* Sc4SiS2 (space group Cmcm), (023) surface: r2SCAN meta-GGA workfunction 3.14 eV
* rhombohedral K₂Zr(BO₃)₂ (space group R3̄m, No. 166): r2SCAN meta-GGA E_form -2.85 eV per atom
* ilmenite MgSnO₃: r2SCAN meta-GGA E_form -2.31 eV per atom
* V4GaC3 (space group P63/mmc), (10-11) surface: r2SCAN meta-GGA surface formation energy 2.29 J/m2
* orthorhombic perovskite ScAlO₃: r2SCAN meta-GGA magnetization M 0.00 μB/atom
* monoclinic BaMg₃Si₄O₁₂ (space group C2, No. 5): r2SCAN meta-GGA ρ_calc 3.70 g cm⁻³, energy relative to competing phases 76 meV per atom, cohesive energy per atom 6.04 eV per atom
* W2Si (space group I4/mcm): r2SCAN meta-GGA average volume per atom 14.4 Å³ per atom
* SrZn (space group Pnma): r2SCAN meta-GGA (remark: the magnetic order is undecided) magnitude of the spin polarization at the Fermi level 3 %
* triclinic Li₂C₆H₄O₈S₂·4H₂O (space group P1̄, No. 2): diffusion Monte Carlo on cohesion (with LDA's fixed nodes, against r2SCAN+rVV10) DMC correction to the cohesive energy -0.06 eV per atom
* monoclinic MnFeB₂ (space group P2₁/m, No. 11): r2SCAN meta-GGA magnetization M 1.04 μB/atom; vs observed: MnFeB2 (alloy, Pnma): saturation moment per atom 0.6816 μB (magnetometry)
* tetragonal Ti₁₀OsSb₅ (space group I422, No. 97): r2SCAN meta-GGA magnetization M 0.00 μB/atom
* cubic Zr₃Zn (space group Pm3̄m, No. 221): r2SCAN meta-GGA average volume per atom 20.5 Å³ per atom
* Ca2As3 (space group P2/c), (10-2) surface: r2SCAN meta-GGA (remark: may be polar) surface formation energy 0.60 J/m2
* SrWN3 (space group P1), (01-1) surface: r2SCAN meta-GGA (remark: may be polar) surface formation energy 1.25 J/m2
* Mg4TeS3 (space group Pm-3m): the RPA on formation and cohesion (on r2SCAN's orbitals) atomisation energy per atom within the random phase approximation (RPA) 3.44 eV per atom, RPA formation energy -1.45 eV per atom
* Ti6PtGa (space group Pm-3), (110) surface: r2SCAN meta-GGA surface formation energy 2.13 J/m2
* rhombohedral Bi₆IO₁₂ (space group R3̄, No. 148): r2SCAN meta-GGA (remark: the magnetic order is undecided) magnetization M 0.05 μB/atom
* stannite-type Cu₂ZnGeS₄: derived from AFQMC on cohesion (with the RPA's size correction) correlation contribution to E_coh 1.76 eV per atom
* tetragonal BeCdSn₂P₄(101) surface (space group I4̄, No. 82): r2SCAN+rVV10 (remark: may be polar) surface formation energy 1.04 J/m2
* CaV2O5 (space group Pmmn): DFT (HSE06) energy gap E_g of the HSE06 starting point for one-shot GW 3.34 eV
* trigonal NiGeTeO₆ (space group P3̄1c, No. 163): r2SCAN+U magnetization M 0.00 μB/atom
* monoclinic Mg₂Si₂AsP₃ (space group C2, No. 5): r2SCAN meta-GGA average volume per atom 21.4 Å³ per atom
* orthorhombic K₂Se₃(001) surface (space group Cmc2₁, No. 36): r2SCAN meta-GGA (remark: perhaps lowered by a distortion) surface formation energy 0.32 J/m2
* tetragonal HfCu₄Si₂(210) surface (space group P4₂/mnm, No. 136): r2SCAN meta-GGA surface formation energy 1.85 J/m2
* Fe2O3 (space group Ia-3): r2SCAN+U ρ_calc 5.07 g cm⁻³, energy relative to competing phases 39 meV per atom; vs observed: Fe2O3 (R-3c): density 5.3 g/cm³ (native mineral)
* Th5AsP4 (space group Immm): r2SCAN meta-GGA average volume per atom 25.6 Å³ per atom
* pyrochlore Y₂V₂O₇: r2SCAN meta-GGA K_0 211 GPa
* monoclinic Fe₇Ni₃(301̄) surface (space group C2/m, No. 12): r2SCAN meta-GGA surface formation energy 2.31 J/m2
* orthorhombic TiGe (space group Pnma, No. 62): r2SCAN meta-GGA E_form -0.63 eV per atom
* orthorhombic Cu₂CdSiTeS₃(010) surface (space group Pmn2₁, No. 31): r2SCAN meta-GGA surface formation energy 0.26 J/m2
* orthorhombic Ba₂GeS₄ (space group Pnma, No. 62): r2SCAN+rVV10 magnetization M 0.00 μB/atom
* tetragonal FeCo₅Ga₄ (space group P4/mmm, No. 123): r2SCAN meta-GGA E_form -0.20 eV per atom